Calculated properties

[LAK] NaCl-type zirconium monophosphide, 7.5 GPa: electronic density of states near the Fermi level (within about 0.2 eV) = 0.427 states/eV per atom, average vF = 8.519 10⁵ m/s
[HSE06@PBE] ordered ZnS0.5Se0.5 (space group No. 156), (11-20) in-plane biaxial strain of +2%: theoretical smallest direct gap = 2.214 eV
[PBE] Li2TaAsO6 (space group R3), +2.4% biaxial strain in the (0001) plane, other dimensions held (remark: doubtful): hole conductivity effective mass (directional harmonic mean) = 4.056 m_e
[r2SCAN+rVV10] spinel iron chromite, (001) in-plane biaxial strain of -1%: maximum spin magnetic moment on a single atom = 3.208 μ_B
[r²SCAN] B6N5P (space group No. 8), (010) in-plane biaxial strain of +1%: theoretical smallest direct gap = 2.259 eV
[PBEsol] Ge3Si5 (space group Cmm2), +0.8% uniaxial strain along [010]: theoretical band gap = 0.32 eV
[LAK] AlNbRu6 (space group No. 123), (001) in-plane biaxial strain of +1.2%: theoretical band gap = 0.00 eV
[SevenNet-l3i5 (machine-learned potential)] AgRbSe (space group No. 216): enthalpy of formation = -0.39 eV/atom
[PBE] ordered Ge1.5Si1.5N4 (space group No. 146), (0001) in-plane biaxial strain of +1.5%: volume per atom = 10.9 Å3/atom
[PBE] alumina (space group No. 148): volume per atom = 9.2 Å3/atom; vs lab value: Al2O3 (R-3c): volume 8.48 Å³/atom (diffraction)
[PBEsol] simple cubic tin, 2 GPa: unit cell dimension a = 2.993 Å, density ρ = 7.350 g/cc, mean nearest-neighbour distance = 2.993 Å, shortest bond length from Sn to its first coordination sphere = 2.993 Å, d_max from Sn to its first coordination shell = 2.993 Å, ΔV/V = -3.257 %; vs lab value: Sn (white (β), I41/amd) at ambient pressure: density 7.28 g/cm³ (298 K)
[PBE] Al3AsGa3P5 (space group No. 25), +0.5% uniaxial strain parallel to [100] (remark: doubtful): electron effective mass = 0.18 m_e